DFT results

Mg4Sb2N (#139) (on the lattice of Mg4Bi2N) was studied in HSE03, where its calculated energy gap equals 0.0 eV.

Within r2SCAN, indium monobismuthide (#129) (remark: doubtful: it relaxed to a cell whose proportions differ from the given one's by over 8%) is found to have an average volume per atom of 32 Å³ per atom. As measured, InBi (P4/nmm) has a volume of 29.88 Å³/atom (diffraction).

Within MACE-MPA-0 (machine-learned potential), intermetallic IrNi5CuAg (#71) is found to have a ΔHf of 0.2 eV atom⁻¹.

Ga2S2Te (#109) (-0.5% uniaxial strain along [100]) was studied in r2SCAN (remark: doubtful), where its electron band mass equals 0.42 m_0.